Simulation summary

Calculations on the (11-20) surface of HfTi2C2 in R-3m (4.7 Å thick) with SOGGA yield a density of states within about 0.2 eV of the Fermi level of 0.793 states/eV per atom.

With DFT (PBEsol), we obtain for the (10-10) surface of CdSn3Se4 in R-3m (4.8 Å thick) (remark: doubtful: the cells may differ in a second way, such as a distortion that only some of them made, so their differences needn't come from the stated change) a theoretical smallest direct gap of 0.565 eV.

With r2SCAN+SOC, we obtain for the (110) surface of Al2SiTe in I-42d (10.5 Å thick) (remark: doubtful: it includes the strain energy of another functional's geometry) a surface energy of 0.74 J/m².

With r2SCAN+SOC, we obtain for Y2Sc2CdIn11 in Cm (large pair separation) a density of states within about 0.4 eV of the Fermi level of 0.399 states/eV per atom.

With HSE06 hybrid DFT, we obtain for the (001) surface of yttrium pentaphosphide in P21/m (15.5 Å thick) a theoretical band gap of 0.00 eV.

Calculations on NaBa2Sr2Ta3O12 in Fmmm with r2SCAN meta-GGA yield a mean electron effective mass of 0.80 electron masses.

With AM05, we obtain for Rb3FeO3 in C2/m a largest spin moment on one atom of 3.607 μB.

Calculations on VMoPd in P4/nmm with WC yield a theoretical band gap of 0.00 eV.

With LC-ωPBE, we obtain for Be2Zn5Hg3Te10 in Pm a theoretical band gap of 6.06 eV.

Calculations on the (110) surface of USeTe in Pnma (3.7 Å thick) with r2SCAN meta-GGA yield a surface energy of 0.40 J/m².

Calculations on Ag substituting for Cr in Cr3Ge in Pm-3n (1 in 24) with r2SCAN meta-GGA yield a density of states within about 0.4 eV of the Fermi level of 0.784 states/eV per atom.

With HISS, we obtain for Zr4FeGa in P4/mcc a density of states within about 0.4 eV of the Fermi level of 0.727 states/eV per atom.

Calculations on boron at the germanium position in orthorhombic magnesium germanium nitride in Pna21 (1 in every 8 substituted) with HSEsol (remark: doubtful: the cell isn't fully relaxed) yield a theoretical widest gap near the Fermi level of 2.950 eV, a theoretical gap between filled and empty levels of 1.176 eV, a net spin moment of the cell of 1 μB and a largest spin moment on one atom of 0.345 μB. In experiments on MgGeN2 (Pna21), the band gap is 4.28 eV (film, optical transmittance).

Calculations on WAlO4 in Cmmm with AM05 yield a density of states within about 0.4 eV of the Fermi level of 0.199 states/eV per atom.

Calculations on Nb6Co5Rh in C2/m with DFT (PBEsol) yield a theoretical band gap of 0.00 eV.

With DFT (PBEsol), we obtain for iron at the cobalt position in Ba2CoAgN in P4/mmm (1 in every 6 substituted) (remark: doubtful) a density of states within about 0.4 eV of the Fermi level of 0.524 states/eV per atom, a spin polarisation near the Fermi level of -7.89 %, a net spin moment of the cell of 0.526 μB and a largest spin moment on one atom of 1.099 μB.

Calculations on a neutral platinum vacancy (next to 2 Hf, 8 Pt and 2 Sc) in ScHfPt6 in P4/mmm (32-atom supercell, elemental reference states) with r2SCAN meta-GGA yield a formation energy of 2.13 eV.

Calculations on the (10-10) surface of MgAu2Ga in P63/mmc (11.4 Å thick) with DFT-LDA (remark: doubtful: it includes the strain energy of another functional's geometry) yield a surface energy of 1.68 J/m².

With DFT-LDA, we obtain for a sheet of W2Se3Te in P2/m (1 layer) (remark: doubtful) a mean electron effective mass of 0.52 electron masses.

Calculations on tin at the phosphorus position in BSi2P in I-42d (1 in every 16 substituted) with PET-MAD-S 1.6 (machine-learned potential) yield a substitution energy of 2.59 eV.

Calculations on a neutral antimony-on-arsenic antisite defect in Ga4AsSb3 in P-4m2 (32-atom supercell) with HSE06 hybrid DFT yield a theoretical widest gap near the Fermi level of 0.774 eV and a theoretical gap between filled and empty levels of 0.774 eV. As measured, undoped GaAs0.25Sb0.75 (alloy, F-43m) has a band gap of 0.68 eV (polycrystal, 300 K, optical).

Calculations on the (100) surface of LaAu3Al3 in Pmmn (8.8 Å thick) with r2SCAN meta-GGA yield a surface energy of 1.18 J/m².

With DFT (PBEsol), we obtain for Sn substituting for Sb (4-fold site) in Sr2Pd4PSb3 in P-4m2 (1 in 12) a substitution energy of 0.15 eV.

Calculations on Zn5S4Se in I-4 with HSE06 hybrid DFT yield a formation energy of -0.92 eV per atom.

Calculations on HfZrMoO6 in P1 with SevenNet-l3i5 (machine-learned potential) yield a volume of 11.6 Å³ per atom.

Calculations on tin at the arsenic position in Sc2PAs in P4/mmm (1 in every 8 substituted) with r2SCAN meta-GGA yield a density of states within about 0.4 eV of the Fermi level of 0.198 states/eV per atom.

Calculations on the (100) surface of Ag2AsSe3 in Imm2 (9.1 Å film) with r2SCAN+SOC yield an electron affinity of 4.75 eV.

Calculations on antimony at the cadmium position (site 1 of 3) in Cd3In2GeO8 in P1 (1 in every 6 substituted) with r2SCAN meta-GGA yield a substitution energy of 0.90 eV.

Calculations on nitrogen at the oxygen position (site 4 of 8) in HfNb2TiO8 in Pm (1 in every 16 substituted) with r2SCAN meta-GGA yield a density of states within about 0.4 eV of the Fermi level of 0.189 states/eV per atom.

Calculations on Ba3SrO4 in Amm2 with optPBE-vdW yield a volume of 26.3 Å³ per atom.

With r2SCAN meta-GGA, we obtain for a neutral scandium vacancy in MgScGa in P31m (27-atom supercell) a mean outward shift of the defect site's first shell of neighbours of 0.001 Å and a largest shift of a host atom of 0.385 Å.

With HSE06 hybrid DFT, we obtain for the (110) surface of Zr4FeCu3 in P4/mmm (6.8 Å thick) a net magnetic moment of 0.25 μB per atom.